Calculated properties

With PET-OMat-S (machine-learned potential), we obtain for Pt<sub>6</sub>ZnSn [P4/mmm, #123] a B<sub>0</sub> of 199 GPa.
Calculations on Ga<sub>5</sub>AlP<sub>3</sub>As<sub>3</sub> [Cm, #8] (uniaxial strain ∥ [100]: +2%) with DFT-PBEsol yield a mean atomic volume of 21.6 Å3/atom.
Calculations on ReMoN<sub>2</sub>O<sub>2</sub> [Pc, #7] (under 6 GPa) with DFT-r2SCAN yield an electronic density of states near the Fermi level (within about 0.4 eV) of 0.283 states/eV per atom.
Calculations on Li<sub>3</sub>TlTe<sub>3</sub> [Pm-3m, #221] (+1% isotropic strain within the (111) plane) with MACE-MPA-0 (machine-learned potential) yield a mean atomic volume of 32.1 Å3/atom.
Calculations on ordered Zr<sub>0.5</sub>Ti<sub>0.5</sub>Si [Pmmm, #47] (under 6 GPa) with MACE-MPA-0 (machine-learned potential) yield a mean atomic volume of 15.4 Å3/atom.
Calculations on MgGeO<sub>2</sub> [Cm, #8] with rev-vdW-DF2 yield an average Mg-site bond length (3 nearest neighbors) of 2.072 Å.
With DFT-r2SCAN, we obtain for Ga<sub>2</sub>AlSb<sub>3</sub> [C2/m, #12] (+2% isotropic strain within the (001) plane) a mean atomic volume of 23.8 Å3/atom.
With DFT-PBE, we obtain for PdNi6 [R-3] (+1.5% shear strain between [1-100] and [0001]) an electronic density of states near the Fermi level (within about 0.2 eV) of 1.712 states/eV per atom, a spin polarization P close to the Fermi level of -80.04 %, a maximum local spin moment of 0.688 μ_B, a strain energy per atom of 0.574 meV atom⁻¹ and a shear component of the stress tensor of 1.040 GPa.
Calculations on tetragonal InGaAl₂P₄ [P4̄m2] with HSE06@PBE yield a calculated lowest direct bandgap of 2.421 eV.
With DFT-PBEsol, we obtain for Ti<sub>6</sub>VSiC<sub>4</sub> [P-6m2, #187] an electronic density of states near the Fermi level (within about 0.4 eV) of 0.517 states/eV per atom, a spin polarization P close to the Fermi level of 4.00 % and a maximum local spin moment of 0.542 μ_B.
With PET-MAD-S 1.6+D3(BJ) (machine-learned potential), we obtain for Al<sub>4</sub>TeSe<sub>2</sub>S [P3m1, #156] a heat of formation of -0.74 eV atom⁻¹.
Calculations on ordered Si<sub>1.5</sub>Ge<sub>0.5</sub>C [Pm, #6] with r²SCAN+rVV10 yield an electronic density of states near the Fermi level (within about 0.4 eV) of 0.113 states/eV per atom.
Calculations on Cu8SbAs3 [Amm2] (-0.5% biaxial strain in the (010) plane) with DFT-PBE yield a mean atomic volume of 15.0 Å3/atom.
Calculations on PdF2-type MgF<sub>2</sub> (under 10 GPa) with DFT-r2SCAN yield a conduction-band effective mass of 0.52 m₀.
With rSCAN, we obtain for CoTi [Pm-3m, #221] an electronic density of states near the Fermi level (within about 0.2 eV) of 0.614 states/eV per atom and a mean Fermi speed of 4.328 10⁵ m/s.
Calculations on Sc<sub>2</sub>GeHfO<sub>7</sub> [Cm, #8] (+2% (001) biaxial strain, out-of-plane dimension fixed) with DFT-r2SCAN (remark: doubtful) yield a hole effective mass (harmonic mean over directions) of 3.171 m₀.
Calculations on TaNbCo4 [R-3m] (+3% biaxial strain in the (0001) plane) with DFT-PBEsol yield a lattice parameter a of 4.833 Å, a c-axis lattice parameter of 22.54 Å, a density ρ of 11.13 g/cm³, a mean nearest-neighbor separation of 2.463 Å, a d<sub>min</sub>(Nb–first shell) of 2.720 Å and a longest center-to-vertex distance in the Nb coordination polyhedron of 2.930 Å.
With PW91, we obtain for ZrSi [Cmmm, #65] (space group Pmm2 prior to optimization) a mean atomic volume of 18.2 Å3/atom. In experiments on ZrSi (Cmcm), the volume is 17.49 Å³/atom (diffraction).
With DFT-PBE, we obtain for In<sub>2</sub>Al<sub>3</sub>P<sub>2</sub>As<sub>3</sub> [Cm, #8] (+2.4% uniaxial deformation along [001], cell otherwise fixed) a mean nearest-neighbor separation of 2.469 Å, a d<sub>min</sub>(Al–first shell) of 2.378 Å and a longest center-to-vertex distance in the Al coordination polyhedron of 2.526 Å.
Calculations on HfZr2TiO8 [I-42m] (-0.8% uniaxial strain along [001]) with DFT-PBE (remark: doubtful) yield a conduction-band effective mass of 2.93 m₀.
With HSE06@PBE, we obtain for Cd₃SSeTe [Imm2] (+1% biaxial strain in the (001) plane) a calculated band gap of 1.17 eV.
Calculations on LuNbP2I2 [Pm] (+1.5% biaxial strain in the (100) plane) with HSE06@PBE yield a calculated lowest direct bandgap of 1.960 eV.
With DFT-PBE, we obtain for BeB12C2 [R-3m] (remark: doubtful: it includes the strain energy of another functional's geometry) a heat of formation of -0.05 eV atom⁻¹.
Calculations on Ba<sub>2</sub>TiPbO<sub>6</sub> [P4/mmm, #123] (under 10 GPa) with DFT-PBE yield a mean atomic volume of 13.7 Å3/atom.